Computed values

trigonal Ta₂C (space group P3̄1m, no. 162) / DFT-PBEsol / average volume per atom 13.6 Å³/atom; vs measured: Ta2C (P-3m1): volume 13.77 Å³/atom (293 K, diffraction)